Simulation summary

1. In3Ga2AsNSb3 (P1): DFT-PBEsol average volume per atom 26.1 Å3/atom
2. Sc2Zn3Si (Fmmm): vdW-DF-C09 average volume per atom 16.3 Å3/atom
3. LiSnBr3 (Cmc2_1): vdW-DF2 average volume per atom 34.3 Å3/atom
4. Ba2SrO3 (Immm): DFT-PBEsol average volume per atom 19.4 Å3/atom
5. In3Al2NP4 (Cm): DFT-PBEsol average volume per atom 20.9 Å3/atom
6. MgLa2P2 (P4/mbm): SevenNet-l3i5 (machine-learned potential) average volume per atom 24.5 Å3/atom
7. stetindite (cerium(IV) silicate): DFT-HSE06 average volume per atom 12.5 Å3/atom [experimental value: volume 12.49 Å³/atom (diffraction)]
8. Nb2Si (I4/mcm): PET-OMat-S (machine-learned potential) average volume per atom 16.6 Å3/atom
9. Sc4FeBi (C2/c): DFT-r2SCAN average volume per atom 22.9 Å3/atom
10. TlCdSbCl6 (P312): DFT-PBEsol average volume per atom 30.7 Å3/atom
11. CuFeSb (P4/nmm): DFT-r2SCAN average volume per atom 15.9 Å3/atom
12. Sr2Pd6Ga (C2/m): DFT-PBEsol average volume per atom 18.6 Å3/atom
13. Hf12Te3S (P1): DFT-r2SCAN average volume per atom 21.2 Å3/atom
14. Pb2Ti4O9F2 (C2/m): AM05+U average volume per atom 12.8 Å3/atom
15. W6Mo3Cr3C7N5 (P1): PET-OMat-S (machine-learned potential) average volume per atom 9.9 Å3/atom
16. Cs2GeF2Br2Cl2 (Fmmm): DFT-HSE06 average volume per atom 31.6 Å3/atom
17. CeTi2O6 (P-31m): r²SCAN+rVV10 average volume per atom 12.0 Å3/atom [experimental value: CeTi2O6 (C2/c): volume 12.28 Å³/atom (diffraction)]
18. Ta5Au (Cmmm): DFT-r2SCAN average volume per atom 17.7 Å3/atom
19. TaCo2Al5 (P2/m): HISS average volume per atom 13.8 Å3/atom
20. Sr2MgBiP (Cmc2_1): DFT-PBEsol average volume per atom 30.3 Å3/atom
21. Zn4SSe2Te (R3m): DFT-r2SCAN average volume per atom 23.3 Å3/atom
22. TiTaNiAu (P4mm): PET-OMat-S (machine-learned potential) average volume per atom 15.7 Å3/atom
23. Ni7Li4Cu (Pm): DFT-r2SCAN average volume per atom 11.1 Å3/atom
24. La5PtZn4 (P4/mmm): PET-OMAD-S (machine-learned potential) average volume per atom 24.7 Å3/atom